* ScInN2 [I41/amd], (001) surface, 9.1 Å film: PBEsol computed lowest direct bandgap 0.846 eV
* BCa3N3 [P4/mmm], (110) slab, 10.0-Å-thick slab: PBE computed lowest direct bandgap 0.955 eV
* PbSeSnTe [R3m], (11-20) slab, 8.8-Å-thick slab: SCAN computed lowest direct bandgap 0.946 eV
* Ga2SeTe [Cm], two-dimensional crystal, 1 monolayer: PBE+D3(BJ) computed lowest direct bandgap 1.608 eV; vs lab value: GaTe0.5Se0.5 (alloy, monoclinic, C2/m): band gap = 1.8 eV (nanostructure, photoluminescence)
* wurtzite SZn, (11-20) slab, 7.6-Å-thick slab: PBE computed lowest direct bandgap 2.819 eV; vs lab value: bulk SZn (2H, P63mc): band gap = 3.91 eV (2 K, gap at Gamma)
* AlBP2 [P3m1]: PBE computed lowest direct bandgap 1.243 eV
* InAlCTe [R3m]: LDA computed lowest direct bandgap 0.672 eV
* 4H-CSi [P63mc], (10-10) slab, H-terminated 8.0 Å slab: LDA computed lowest direct bandgap 2.795 eV; vs lab value: bulk CSi (3C, F-43m): smallest direct gap = 6.0 eV (298 K)
* Mg2Si [Fm-3m], (110) slab, 4.5-Å-thick slab: SCAN computed lowest direct bandgap 0.748 eV; vs lab value: bulk Mg2Si (Fm-3m): smallest direct gap = 2.17 eV (roughly, at 77 K, by reflectivity)
* AlGaS3 [Cc], (010) slab, 6.4-Å-thick slab: HSE06@PBE computed lowest direct bandgap 3.285 eV
* Bi2STe2 [R-3m], two-dimensional crystal, 1 monolayer: LDA computed lowest direct bandgap 1.123 eV; vs lab value: bulk Bi2STe2 (R-3m): band gap = 0.22 eV (polycrystal, from the Seebeck coefficient against temperature)
* CsI, (001)-oriented film, approximately 8 Å thick, with Tl on the outermost Cs sites: LDA computed lowest direct bandgap 2.881 eV
* galena (PbS) [Fm-3m], (001) slab, 5.9-Å-thick slab: HSEsol computed lowest direct bandgap 2.214 eV; vs lab value: bulk PbS (rocksalt, Fm-3m): smallest direct gap = 0.41 eV (300 K)
* NaYS2 [R-3m], (11-20) surface, 6.0 Å film: HSE06@PBE computed lowest direct bandgap 2.884 eV
* AsBeNa [P63/mmc], (11-20) slab, 5.7-Å-thick slab: HSEsol computed lowest direct bandgap 1.931 eV
* KF [Fm-3m]: HSE06 computed lowest direct bandgap 8.364 eV; vs lab value: band gap = 10.9 eV
* beta-AlGaO3, (100) slab, 5.9-Å-thick slab: PBEsol computed lowest direct bandgap 2.849 eV; vs lab value: AlGaO3 (alloy, R-3c): band gap = 6.45 eV (film, XPS energy-loss onset)
* alpha-GeS, two-dimensional crystal, 1 monolayer: LDA (remark: doubtful: it relaxed to a cell whose proportions differ from the given one's by over 8%) computed lowest direct bandgap 1.277 eV; vs lab value: bulk GeS (Pnma): smallest direct gap = 1.59 eV (single crystal, 295 K, photoreflectance)
* In3PSb2 [P3m1], (11-20) surface, 6.7 Å film: PBEsol computed lowest direct bandgap 0.539 eV
* MgCdZn2O4 [Cm], (010) surface, 5.0 Å film: PBE+D3(BJ) computed lowest direct bandgap 1.575 eV
* BaCO3 [R3m], (11-20) slab, 10.8-Å-thick slab: HSE06@PBE computed lowest direct bandgap 5.635 eV
* GaN2Sc [R3m], (11-20) slab, 5.0-Å-thick slab: PBEsol computed lowest direct bandgap 1.387 eV
* CoSbS [P213], (001) surface, 8.8 Å film: LAK computed lowest direct bandgap 0.615 eV; vs lab value: CoSbS (Pbca): optical gap = 0.62 eV (roughly, below 200 K, by extrapolating the optical absorption edge, on a single crystal)
* InAlPAs [R3m], (11-20) surface, 4.1 Å film: HSE06 computed lowest direct bandgap 2.735 eV
* AsCdGeP [R3m], (11-20) slab, 4.1-Å-thick slab: PBE computed lowest direct bandgap 1.200 eV
* O4SiTi [P2/c], (001) slab, 4.5-Å-thick slab: PBEsol computed lowest direct bandgap 1.691 eV
* MoSTe [P63mc]: HSE06 computed lowest direct bandgap 1.892 eV
* rutile-type F2Zn: HSE06@PBE computed lowest direct bandgap 6.118 eV; vs lab value: band gap = 7.0 eV
* α-Al2O3 [R-3c]: HSE06@PBE computed lowest direct bandgap 7.686 eV; vs lab value: band gap = 9.0 eV (sapphire, 300 K)
* AlAs2Ga2Sb [P3m1]: r²SCAN (remark: doubtful: the gap is so narrow that the bands may be crossed or inverted) computed lowest direct bandgap 0.123 eV
* BiSbTe3 [R3m], two-dimensional crystal, 1 monolayer: PBE0@PBE computed lowest direct bandgap 1.945 eV
* CdCl2 [R-3m], two-dimensional crystal, 1 monolayer: r2SCAN+D4 computed lowest direct bandgap 4.695 eV; vs lab value: bulk CdCl2 (R-3m): band gap = 6.4 eV (single crystal, near-normal-incidence reflectance)